DFT results

[GW (G0W0 from PBE)] galena (lead(II) sulfide) [Fm-3m]: calculated bandgap energy = 0.8 eV; vs measured: band gap = 0.41 eV (bulk)
[DFT-PBE] PtAgCu2 [P2], at the lattice parameters of NiAgCu2: calculated bandgap energy = 0.0 eV
[HSE06@PBE] zinc-blende ZnS [F-43m], +2.4% biaxial strain in the (001) plane: calculated bandgap energy = 2.9 eV; vs measured: unstrained ZnS (sphalerite, F-43m): band gap = 3.6 eV (at Γ)
[PW91] ZrTi2O6 [C2], +1.5% biaxial strain in the (100) plane: calculated bandgap energy = 3.7 eV
[DFT-PBEsol] Ta3Sn [P63/mmc], on the lattice of V3Sn: calculated bandgap energy = 0.0 eV; vs measured: unstrained Ta3Sn (A15, Pm-3n): band gap = 0 eV (a metal, no gap)
[r2SCAN+rVV10] TiReS3Se [P3m1]: calculated bandgap energy = 0.0 eV
[HSE06@PBE] K2SbNbO6 [P4/mmm], at 20 GPa: calculated bandgap energy = 3.5 eV
[DFT-HSE06] ordered Mg0.5Zn0.5O [P3m1], P3m1 configuration, 17% heteroatomic pairs: calculated bandgap energy = 3.1 eV; vs measured: Mg0.5Zn0.5O (alloy, P63mc): band gap = 4.5 eV (film)